* trigonal Ge₄SiC [No. 156], under 10 GPa pressure: WC calculated energy band gap 0.00 eV
* trigonal Sr₃Ta₂HfO₉ [No. 164]: TM calculated energy band gap 0.00 eV
* tetragonal MgRh₄CoGa₂ [No. 123], under +1.2% shear between [001] and [110]: DFT-PBEsol calculated energy band gap 0.00 eV
* monoclinic Ba₂Ag₂HfSe₄S [No. 8]: DFT (r2SCAN) calculated energy band gap 0.38 eV
* CrIr2Ni9 [P4/mmm]: WC calculated energy band gap 0.00 eV
* monoclinic Pd₂Au₃In₂ [No. 12]: hybrid DFT (HSE06) calculated energy band gap 0.00 eV
* tetragonal CuAlBr₄ [No. 82], using the CuGaBr₄ cell parameters: hybrid DFT (HSE06) calculated energy band gap 4.17 eV; vs measured: unstrained CuAlBr4 (P-42c): optical gap = 4.39 eV (powder, diffuse reflectance onset)
* tetragonal Rb₂CsNbO₄ [No. 121]: PBE0 calculated energy band gap 5.59 eV